Computed values

SiO2 (Cc), -4.5% uniaxial strain along [100] by Tersoff (force field) => volume per atom 15.6 Å3/atom; vs observed: unstrained SiO2 (Cc): volume 14.74 Å³/atom (diffraction)
AlB3N4 (No. 215) by rSCAN => volume per atom 6.9 Å3/atom
Na4SrSe2F2 (No. 123) by PBE+D3(BJ) => volume per atom 26.9 Å3/atom
ordered W0.5Mo0.5O3 (No. 11), ε_biax = -2% in the (001) plane by rVV10 => volume per atom 12.8 Å3/atom